First-principles data

We ran HISS on MnAlGe in I4mm and found that its V/N is 12 Å3/atom. As measured, MnAlGe (P4/nmm) has a volume of 15.15 Å³/atom (diffraction).
We ran HSE06 on Sc2AlN3 in C2/c and found that its V/N is 10 Å3/atom.